Computed values

Calculations on a (0001)-cut slab of Cu (ca. 14 Å thick, outermost copper exchanged for cobalt) with optB88-vdW yield a work function Φ of 5.5 eV.

Calculations on InAlGa2O6 (R3) with MACE-MPA-0 (machine-learned potential) yield a GH of 84.92 GPa, a Hill Young's modulus EH of 220.7 GPa, an elastic constant C11 of 334.8 GPa, an elastic constant C12 of 148.6 GPa, an elastic constant C13 of 103.7 GPa and an elastic constant C33 of 284.6 GPa.

With GGA-PBEsol, we obtain for PtCuAl2 (P21) a volume per atom of 14 Å³/atom.

Calculations on the (101) facet of CuO (P4₂/mmc, #131) (t_film = 10.1 Å) with r²SCAN yield a calculated E_gap of 0.0 eV.

With GGA-PBEsol, we obtain for In replacing Si in zinc-blende Si₀.₅Ge₀.₅ (dopant: In, 12.5%) a lattice constant a of 5.607 Å, a ⟨d⟩ from the doped site to its 4 NNs of 2.535 Å and an atomic volume change ΔΩ/Ω0 of 3.658 %.

Calculations on ordered Mg₀.₅Cd₀.₅TiO₃ (R3, #146) with GGA-PBE yield a volume per atom of 11 Å³/atom.

When TiO2 (anatase, I41/amd) is measured, the electron affinity is 4.1 eV (conduction band minimum relative to vacuum). Calculations on the (110) facet of anatase (TiO₂) (t_film = 4.0 Å) with GGA-PBEsol yield an E_vac − E_CBM of 4.1 eV.

With TPSS, we obtain for HfSn₂GeO₈ (Immm, #71) (remark: doubtful: it includes the strain energy of another functional's geometry) a heat of formation of -2.2 eV/atom.

Calculations on ordered Sn₀.₂₅Ge₀.₅Si₀.₂₅O₂ (Pmmm, #47) with HSE06@PBE yield a calculated E_gap of 3.0 eV.

With GGA-PBEsol, we obtain for the (110) facet of zinc-blende AlN (t_film = 6.2 Å) a surface formation energy of 2.4 J/m².

Calculations on the (010) facet of CoAgCu (P2₁/m, #11) (t_film = 4.0 Å) with GGA-PBE yield a total magnetic moment per atom of 0.6 μB per atom.

Calculations on the (11-20) surface of ilmenite-type MgSnO3 (R-3) (5.3 Å film) with r2SCAN+D3(BJ)-ATM yield an E_vac − E_CBM of 4.5 eV.

Calculations on the (0001) surface of Lu2O3 (P-3m1) (11.3 Å film) with GGA-PBEsol yield a mean nearest-neighbour distance of 2.197 Å, a z_max − z_min of the slab's atomic positions of 9.754 Å and a shortest interatomic contact of 2.121 Å.

Measurements on SrTaNO2 (tetragonal perovskite, I4/mcm) find a band gap of 2.1 eV (powder, diffuse reflectance). With GGA-PBE, we obtain for SrTaNO₂ (Pmc2₁, #26) a calculated minimum vertical band gap of 1.206 eV.

Calculations on S replacing N in Zr₄C₃N (R3̄m, #166) (site fraction 1/4) with GGA-PBE yield a density of states within about 0.4 eV of the Fermi energy of 0.193 states/eV per atom.

Calculations on Mg replacing In in AgInTe₂ (R3̄m, #166) (site fraction 1/7) with r²SCAN yield a density of states within about 0.4 eV of the Fermi energy of 0.453 states/eV per atom.

Calculations on a neutral vacant Ti site (next to 6 N) in Ti₂NbCN₂ (P3m1, #156) (supercell size: 24 atoms) with r²SCAN yield an average outward movement of the atoms coordinating the defect site of 0.093 Å and a largest displacement of a host atom of 0.094 Å.

Calculations on C replacing N (4-fold site) in AlBN₂ (Cm, #8) (site fraction 1/16) with rev-vdW-DF2 yield a total magnetic moment per cell of 1 Bohr magnetons and a largest single-site spin moment (m_max) of 0.333 Bohr magnetons.

In the lab, CuI (F-43m) shows a formation enthalpy of -67.8 kJ/mol (298.15 K). With PET-OMAD-S (machine-learned potential), we obtain for zinc-blende CuI a heat of formation of -0.2 eV/atom.

With GGA-PBE, we obtain for ordered Ba₃Hf₀.₅Ti₀.₅O₅ (I4̄2m, #121) a volume per atom of 19 Å³/atom.

With HSE06@PBE, we obtain for an ultrathin sheet of CaSnF₂I₂ (P4mm, #99) (number of layers: 2) (remark: doubtful) a VBM depth below vacuum of 6.0 eV.

Calculations on PtPdGe₂ (Pmn2₁, #31) with GGA-PBE (remark: doubtful: it includes the strain energy of another functional's geometry) yield a heat of formation of -0.4 eV/atom.

With HSE06@PBE, we obtain for HfSSe (C2/m, #12) a calculated E_gap of 1.2 eV.

Experimentally, ZrO2 (P42/nmc) has a = 3.592, c = 5.179 Å (diffraction) and a density of 6.1 g/cm³ (tetragonal, theoretical density). Calculations on ZrO2 (P42/nmc) with GGA-PBEsol yield a lattice constant a of 3.584 Å, a c of 5.177 Å, a crystal density of 6.152 g cm⁻³, a mean nearest-neighbour distance of 2.074 Å and a shortest interatomic contact of 2.074 Å.